Simulation summary

Task: estimate the DFT (PBEsol) result for Al₄P₃As [#160] (+0.5% uniaxial strain along [11-20]).
Answer: V/N 21.1 Å³/atom

Task: estimate the DFT (PBE) result for NbRuBa₂O₆ [#123] (+1.6% biaxial strain in the (110) plane).
Answer: V/N 13.9 Å³/atom

Q: What does rev-vdW-DF2 give for orthorhombic silicon diselenide (+3% biaxial strain in the (100) plane)?
A: The V/N is 28.8 Å³/atom.
As measured, unstrained SiSe2 (Ibam) has a volume of 28.28 Å³/atom (diffraction).

Task: estimate the DFT (PBEsol) result for HfSnSe4 [R-3m].
Answer: V/N 24.3 Å³/atom

Q: What does DFT (PBEsol) give for MgAg [#166]?
A: The V/N is 18.1 Å³/atom.
In experiments on MgAg (Pm-3m), the volume is 17.64 Å³/atom (diffraction).

Q: What does DFT (PBEsol) give for NbTaAg₂O₆ [#148]?
A: The V/N is 11.9 Å³/atom.

Task: estimate the DFT (PBEsol) result for Ga2AlN3 [P3m1] (+4.5% biaxial strain in the (0001) plane).
Answer: V/N 11.9 Å³/atom

Task: estimate the DFT (PBEsol) result for barium titanate (BaTiO₃) [#194].
Answer: V/N 14.4 Å³/atom
As measured, BaTiO3 (R3m) has a volume of 12.84 Å³/atom (diffraction).